Computed values

Al₂PAs (#160), (112̄0) facet, film thickness 3.9 Å by LDA => ionization energy 6.00 eV
GaAgO₂ (#156), (112̄0) facet, film thickness 9.3 Å by LDA (remark: doubtful: the cells may differ in a second way, such as a distortion that only some of them made, so their differences needn't come from the stated change) => ionization energy 6.44 eV
rhombohedral Al4C3 (R-3m), (11-20) surface, 8.3 Å film by r²SCAN+D4 => ionization energy 4.91 eV
epsilon-InSe, nanosheet, 2 monolayers by PBE+D3(BJ) => ionization energy 5.64 eV
InBAsBi (#160), (112̄0) facet, film thickness 4.1 Å by PBE => ionization energy 4.72 eV
GaP, (110) facet, film thickness 11.7 Å by PBE => ionization energy 5.32 eV; vs measured: ionisation energy 6.01 eV ((110) face)
TaTlS₃ (#62), (010) facet, film thickness 7.1 Å by LAK => ionization energy 6.34 eV
hexagonal diamond (C), (0001) facet, 12.5 Å thick hydrogen-passivated film by LDA => ionization energy 3.39 eV
Sn₄GeSeTe₄ (#160), (112̄0) facet, film thickness 4.3 Å by WC => ionization energy 4.69 eV
Sb₂Se₃, I dopant on a Se site (site 1 of 3) in a sheet, 5.56% I substitution by WC (remark: doubtful) => ionization energy 4.51 eV
MgZnO2 (P4/mmm), (110) surface, 12.6 Å film by PBEsol => ionization energy 4.44 eV
tetragonal ZrO₂, (100) facet, film thickness 16.3 Å by HSE06@PBE => ionization energy 6.86 eV
monoclinic Ag₂CO₃, (001) facet, film thickness 15.0 Å by PBE => ionization energy 6.10 eV
stibnite Sb₂S₃ (#62), nanosheet, 3 monolayers by HSE06@PBE => ionization energy 5.80 eV
InBiSe₃ (#11), nanosheet, 2 monolayers by PBEsol+D3 => ionization energy 5.64 eV
AlGaNP (#160), (112̄0) facet, film thickness 8.7 Å by PBE => ionization energy 4.65 eV
O3-type CrNaS₂ (#166), (112̄0) facet, film thickness 7.1 Å by r2SCAN => ionization energy 4.58 eV
InP, (110) facet, film thickness 16.9 Å by PBE => ionization energy 5.18 eV; vs measured: ionisation energy 5.69 eV ((110) face, photothreshold)
In₂SeS (#186), nanosheet, 3 monolayers by HSE06@PBE (remark: doubtful) => ionization energy 6.41 eV
hexagonal ZnS, (112̄0) facet, film thickness 7.6 Å by HSE06@PBE => ionization energy 7.03 eV; vs measured: ZnS (phase not stated): ionisation energy 7.5 eV
CaCl₂, (111) surface slab, film thickness ~8 Å by PBE+D3 => ionization energy 7.34 eV
theta-Al₂O₃, (001) facet, film thickness 22.0 Å by PBE => ionization energy 6.55 eV
AlGaTe₂ (#156), nanosheet, 2 monolayers by MS2 => ionization energy 5.46 eV
rock-salt BaO (Fm-3m), (110) surface, 9.9 Å film by PBE+D4 => ionization energy 2.62 eV; vs measured: BaO (Fm-3m): ionisation energy 5 eV (photoemission threshold)